First-principles data

According to HSE06, trigonal Hg2Cd4S3Se3 (P3m1) has a volume of 27.4 Å³/atom.
At the rVV10 level, cubic silicon tetrahydride (I-43m) (remark: doubtful: two programs disagree under rVV10) shows a volume of 12.3 Å³/atom.
At the PBEsol level, rhombohedral BaAl2PbO6 (R-3) shows a volume of 14.8 Å³/atom.
According to EAM (force field), orthorhombic TaCo6Ti5 (Cmmm) (pressure: 5 GPa) has a volume of 13.7 Å³/atom.
According to HSE06, SrMoS4 (I41/amd) has a volume of 29.4 Å³/atom.
According to MACE-MPA-0 (machine-learned potential), monoclinic C4H10Cl2N6O4Zn (P2_1/c) (pressure: 8 GPa) has a volume of 9.0 Å³/atom. Experimentally, C4H10Cl2N6O4Zn (P21/c) at ambient pressure has a volume of 10.23 Å³/atom (diffraction).
At the PBEsol level, rhombohedral Ca2LaTaO6 (R-3) shows a volume of 14.3 Å³/atom.
At the MACE-MPA-0 (machine-learned potential) level, cubic Mg6SnO8 (Fm-3m) ((001) biaxial strain, ε = -1.5%) shows a volume of 10.7 Å³/atom.